DFT results

- BaSrHfS4 in Cmmm, +0.5% biaxial strain in the (001) plane: r2SCAN strain energy 0.456 meV/atom, mean in-plane stress (negative in compression) 0.543 GPa
- Cu2ZnSnS3Se in Cc, +3% equibiaxial strain in (001): SG4 near-Fermi-level density of states (DOS, window half-width ≈ 0.4 eV) 0.315 states/eV per atom, strain energy 11.21 meV/atom, mean in-plane stress (negative in compression) 3.043 GPa
- MgAg3 in Pmmn: PET-MAD-S 1.6 (machine-learned potential) G_Hill 28.35 GPa, Hill-averaged Young's modulus 75.38 GPa, Voigt-Reuss-Hill Poisson ratio ν_VRH 0.330, longitudinal wave speed c_L in a polycrystal 3.682 km/s, v_t (polycrystal) 1.856 km/s, elastic-constant Debye temperature T_D 238.4 K
- Ba6SiGeO2 in I-42m, uniaxial [110] strain of +1.5%: PBEsol computed VBM–CBM gap 0.00 eV
- Ge5Si2C7 in R3m: r2SCAN+rVV10 formation energy 0.59 eV/atom
- USi3 (uranium trisilicide) in Pm-3m, +1% equibiaxial strain in (001): r2SCAN near-Fermi-level density of states (DOS, window half-width ≈ 0.2 eV) 0.698 states/eV per atom, average Fermi velocity 4.447 10⁵ m/s, strain energy 2.799 meV/atom, mean in-plane stress (negative in compression) 2.633 GPa
- ZrTiSe4 in P2/m, uniaxial [010] strain of -1%: r2SCAN+D3(BJ) near-Fermi-level density of states (DOS, window half-width ≈ 0.2 eV) 0.092 states/eV per atom, strain energy 0.861 meV/atom, tension-positive uniaxial stress -1.117 GPa
- XeC2O4F2 in P-1, on the lattice of XeN2O4F2: HSE06+BSE E_B of the lowest-lying direct exciton 4.012 eV
- Ni7Si in Fm-3m: PET-OMat-S (machine-learned potential) formation energy -0.21 eV/atom
- In4Cd3 in R-3m: PET-OMat-S (machine-learned potential) (remark: doubtful: it relaxed to a cell whose proportions differ from the given one's by over 8%) formation energy 0.02 eV/atom
- Cs3KRb2O6 in Imm2, +1.2% equibiaxial strain in (001): HSE06 conduction-band effective mass 0.66 m₀
- Cu2ZnTiSe4 in I-42m: r2SCAN ρ_calc 5.252 g cm⁻³, avg. NN distance r_NN 2.418 Å, unit cell dimension a 5.631 Å, unit cell dimension c 11.10 Å, average Ti-site bond length (4 nearest neighbors) 2.422 Å
- antifluorite rubidium oxide: AM05 volume 25.9 Å^3/atom; vs measured: volume = 25.52 Å³/atom (diffraction)
- TiSn3SSe7 in Pm, -0.8% equibiaxial strain in (001): r2SCAN+D3(BJ) unit cell dimension a 6.492 Å, cell parameter along the b axis 3.719 Å, unit cell dimension c 12.31 Å, ρ_calc 5.526 g cm⁻³, avg. NN distance r_NN 2.615 Å, minimum distance from Ti to its nearest neighbors 2.405 Å
- CoP2O6 in P-31m: WC (remark: not the ground state; doubtful: it includes the strain energy of another functional's geometry) formation energy -1.74 eV/atom
- bromide of Millon's base (Hg2NBr): LDA computed VBM–CBM gap 0.89 eV